First-principles data

γ-TiAl in P4/mmm
functional: PBEsol
cell volume per atom: 15.8 Å³/atom

HMnO2 in Pnma, started as Pnma
functional: PBEsol
remark: not the ground state
density: 4.243 g cm⁻³
⟨dNN⟩: 1.376 Å
lattice parameter a: 10.56 Å
lattice constant b: 2.882 Å
c-axis length: 4.524 Å
min. NN distance for Mn: 1.907 Å
experiment: density 4140 kg/m³ (groutite, α), a = 10.667, b = 2.871, c = 4.554 Å (groutite (diaspore type), 298 K, Pnma setting, diffraction, on the paper's own axes)

Sb3GaSe4Te2, sheet, +1.5% biaxial strain in its plane
functional: PBE0@PBE
theoretical direct gap Eg,dir: 1.411 eV

Zn3PtSe3Te in P4/mmm, No. 123
functional: PET-OMat-S (machine-learned potential)
formation energy from the elements: -0.28 eV per atom

InAlGa6P8 in Pm, No. 6, under uniaxial strain of +0.8% in the [010] direction
functional: HSE06@PBE
theoretical band gap Eg: 2.11 eV

ZnAuP3 in C2/m, No. 12, under uniaxial strain of -1.5% in the [100] direction
functional: PBEsol
theoretical band gap Eg: 0.00 eV

Al3PAsSb in Cm, No. 8
functional: PET-OMat-S+D3(BJ) (machine-learned potential)
remark: without LO-TO splitting
highest-frequency Γ mode without LO–TO splitting: 419 cm-1

TiHfSr3O7 in I4mm, No. 107
functional: LDA
CBM effective mass: 0.65 m₀

ScLa2InO6 in R3
functional: r2SCAN
CBM effective mass: 0.94 m₀

ScLa3O6 in Pm, No. 6, in the unit cell of La3YO6
functional: r2SCAN
⟨dNN⟩: 2.241 Å
mean Sc-site bond distance (CN = 4): 2.040 Å

Al5GaP3As3 in P3m1, No. 156, under biaxial strain of +2% in the (0001) plane, other dimensions fixed
functional: PBEsol
CBM effective mass: 0.15 m₀

MgSi2 in R-3m, No. 166
functional: PBEsol
theoretical band gap Eg: 0.00 eV